Rb2AsOF5 (I4mm) was studied in DSH, where its calculated band gap equals 9.4 eV. Sn3S2Se4 (Cm) was studied in PBEsol+D3(BJ), where its calculated band gap equals 0.7 eV. MgB2C2 (Pnnm) (under 20 GPa) was studied in LDA, where its calculated band gap equals 0.8 eV. Al2AsSb (P3m1) (at 2 GPa) was studied in r²SCAN, where its calculated band gap equals 0.8 eV. Experimentally, unstrained ZrGe (Pnma) has a band gap of 0 eV (metallic, no gap). Within HSE06, ZrGe (Cmcm) (-3% biaxial strain parallel to (001)) is found to have a calculated band gap of 0.0 eV. MoLaRa2O6 (Fm-3m) (-0.5% biaxial strain parallel to (001)) was studied in r²SCAN+SOC, where its calculated band gap equals 0.0 eV. GeBiSe3 (R-3) was studied in HSE12s, where its calculated band gap equals 0.9 eV. In the lab, Zn3CdO4 (alloy, P63mc) shows a band gap of 2.46 eV (film, near-band-edge luminescence). Zn3CdO4 (R-3m) was studied in rVV10 (remark: doubtful: the gap is so narrow that the bands may be crossed or inverted), where its calculated band gap equals 0.1 eV. Within mTASK, Ga2InBP4 (R3m) (-0.5% biaxial strain parallel to (0001)) is found to have a calculated band gap of 0.8 eV. In2BP3 (I-4m2) (-0.5% biaxial strain parallel to (001)) was studied in M11, where its calculated band gap equals 5.4 eV. Within WC, Ag4SrBaGe2Si2 (Amm2) (+3% biaxial strain parallel to (001)) is found to have a calculated band gap of 0.0 eV. MoTaN2 (Pmma) was studied in HSE06, where its calculated band gap equals 0.0 eV. Mg4Zn2S4TeSe (Cm) (+3% shear strain between [001] and [010]) was studied in LDA, where its calculated band gap equals 2.4 eV. Ni3PdSi4 (Amm2) (-2% biaxial strain parallel to (100)) was studied in HSE12s, where its calculated band gap equals 0.0 eV. Within HSE06, Ca4TeSe3 (Pm-3m) is found to have a calculated band gap of 2.8 eV. NbFr2SeCl5 (I4mm) was studied in r²SCAN+D3(BJ)-ATM, where its calculated band gap equals 1.9 eV.